{"formula": "SrCaSi", "sg": "Pnma", "case": "(010) surface, 4.9 Å film", "xc": "GGA-PBEsol", "surface formation energy [J/m2]": 0.61}
{"formula": "NaSbSeTe", "sg": "Pmn21", "xc": "PBE+D3(BJ)", "atomic volume [A^3/atom]": 28.0}
{"formula": "Sc3InN4", "sg": "C2/m", "case": "Sn substituting for In, 1 in 6", "xc": "r²SCAN", "theoretical widest band gap in the vicinity of the Fermi level [eV]": 1.193, "theoretical gap between the highest occupied and lowest unoccupied levels [eV]": 0.000}
{"formula": "wurtzite mercury(II) telluride(11-20) surface", "sg": "P63mc", "case": "9.2-Å-thick slab", "xc": "GGA-PBEsol", "ionisation energy [eV]": 5.06, "experiment": "HgTe (F-43m): ionisation energy 5.5 eV (photoelectric threshold)"}
{"formula": "Sc2TiSiO7(010) surface", "sg": "Cm", "case": "4.3-Å-thick slab", "xc": "GGA-PBE", "remark": "doubtful: it includes the strain energy of another functional's geometry", "surface formation energy [J/m2]": 1.30}
{"formula": "Ca3LaSi8", "sg": "P-4m2", "case": "neutral oxygen interstitial defect, 24-atom cell, chemical potentials of the pure elements", "xc": "r²SCAN", "formation energy E_f [eV]": -3.43}
{"formula": "Si3H", "case": "neutral hydrogen vacancy defect in a sheet, 32-atom host supercell", "xc": "HSE06@PBE", "electron affinity χ [eV]": 3.99}
{"formula": "MgPbO2", "sg": "P4mm", "xc": "r²SCAN+rVV10", "atomic volume [A^3/atom]": 17.2}
{"formula": "YZnAsO", "sg": "P4/nmm", "case": "(100) surface, 4.0 Å film", "xc": "GGA-PBE", "average nearest-neighbour interatomic distance [Å]": 2.283, "slab thickness between the outermost nuclei [Å]": 2.802, "minimum distance between any two atoms [Å]": 2.122}
{"formula": "MgO", "sg": "Fm-3m", "case": "(110) surface, 13.4 Å film", "xc": "LAK", "electron affinity χ [eV]": 2.36, "experiment": "MgO (Fm-3m): electron affinity 1 eV"}
{"formula": "zinc-blende indium monoantimonide", "sg": "F-43m", "xc": "GGA-PBEsol", "atomic volume [A^3/atom]": 34.7, "experiment": "volume 33.85 Å³/atom (diffraction)"}
{"formula": "InGa3Te2S2", "sg": "P3m1", "case": "neutral gallium vacancy defect (site 2 of 3), 32-atom cell, chemical potentials of the pure elements", "xc": "LDA", "remark": "doubtful: it includes the strain energy of another functional's geometry", "formation energy E_f [eV]": 2.30}